PBEsol+SOC predicts that CuCrO2 (Cmcm) (at 6 GPa) has a highest spin magnetic moment among all atomic sites of 2.582 μB and a largest single-atom μ_orb (magnitude) of 0.028 μB. When CuCrO2 (R-3m) at ambient pressure is measured, the ordered moment is 2.8 μB (single crystal, for Cr, 5 K, neutron diffraction).

LAK gives tetragonal Al2CuIr2NiTi2 (P-4m2) a D(E) averaged from about 0.2 eV below to about 0.2 eV above EF of 0.709 states/eV per atom.

DFT (LDA) predicts that cubic Ir2Si (Fm-3m) (remark: without LO-TO splitting) has a highest Γ-point phonon frequency of 394 1/cm.

DFT (r2SCAN) predicts that tetragonal Ba2KOP (P4/mmm) has an E_form of -1.59 eV/atom.

DFT (LDA) predicts that monoclinic NbO4Sc (C2/m) (remark: doubtful) has a mh* (harmonic average over directions) of 5.116 m0.

TM gives Mg3Cu2Pb (P4/mmm) a mean atomic volume of 18.2 Å³ per atom.

hybrid DFT (HSE06) predicts that monoclinic BiLuO4 (P2/c) (remark: doubtful) has a mean atomic volume of 12.6 Å³ per atom.

DFT (LDA) predicts that orthorhombic HgMg3SSe3 (Amm2) has an E_form of -1.07 eV/atom.

optB88-vdW predicts that rhombohedral F6PdZn (R-3) has a mean atomic volume of 12.0 Å³ per atom. When it is measured, the volume is 12.10 Å³/atom (diffraction).

optB88-vdW gives tetragonal Co2HfSi2 (I4/mmm) a mean atomic volume of 13.4 Å³ per atom.

EAM (force field) gives tetragonal Al6CuTi (P4/mmm) a lowest ω_opt(Γ) (< 0 if imaginary) of 112.0 1/cm.

PET-OMAD-S+D3(BJ) (machine-learned potential) gives BeHg2Zn2Se5 (I-4m2) (+2.4% uniaxial strain along [100]) a lowest ω_opt(Γ) (< 0 if imaginary) of 25.42 1/cm.